wurtzite indium antimonide in No. 186, +1.2% uniaxial strain along [0001] / SCAN / cell volume per atom 35.0 Å³ per atom [experiment: unstrained InSb (F-43m): volume 33.98 Å³/atom (diffraction)]
GdHgGa in P63/mmc, +2% uniaxial strain along [1-100] / DFT (PBEsol) / cell volume per atom 22.1 Å³ per atom
Rb2S4Sn2Sr in No. 12, +2% biaxial strain in the (001) plane / DFT (PBEsol) / cell volume per atom 30.4 Å³ per atom
ordered WAl0.5In0.5S4 in No. 12, C2/m order with 0% unlike pairs / hybrid DFT (HSE06) / cell volume per atom 20.1 Å³ per atom